First-principles data

Formula, Symmetry, Functional, r2SCAN phonon thermal conductivity in the a direction at 300 K from Boltzmann transport theory [W/mK], r2SCAN lattice thermal conductivity κ_L in the b direction at 300 K from the phonon Boltzmann equation [W/mK], "c-axis phonon thermal conductivity κ_ph at T = 300 K (Boltzmann transport equation, r²SCAN meta-GGA) [W/mK]", "MFP below which phonons contribute 50% of κ_lat at 300 K (r²SCAN, BTE) [nm]", Mean κ_lat at 300 K with no phonon–isotope scattering (r2SCAN phonon BTE) [W/mK], "Four-phonon scattering rate of heat-carrying phonons normalized to their total rate at 300 K (Boltzmann equation, r2SCAN functional) [%]", experiment
cubic dimagnesium germanide, -, DFT (r2SCAN), 10.12, 10.12, 10.12, 14.6, 10.84, 8.0, "thermal conductivity = 13 W/(m K) (298 K, undoped), thermal conductivity = 6.28 W/(m K) (300 K, measured total)"
Mg(OH)F, Pnma, DFT (r2SCAN), 8.57, 14.85, 6.75, 17.6, 10.14, 20.9, -